Calculated properties

compound  symmetry  method  remark  formation enthalpy [eV atom⁻¹]  experiment
ordered ZnSe$_{0.5}$Te$_{0.5}$  R3m, #160  PBE+D2  doubtful: it includes the strain energy of another functional's geometry  -0.48  -
CuSbSe$_{2}$  P3m1, #156  DFT-LDA  -  0.01  CuSbSe2 (Pnma): formation enthalpy = -98.4 kJ/mol, or -0.255 eV per atom (at 298 K, by electromotive force measurements)
ordered PtSi$_{0.5}$Ge$_{0.5}$  Pmc2$_{1}$, #26  SevenNet-0 (machine-learned potential)  -  -0.58  -
Ag2Li2OI2  I4/mmm  PBEsol+D3  -  -0.99  -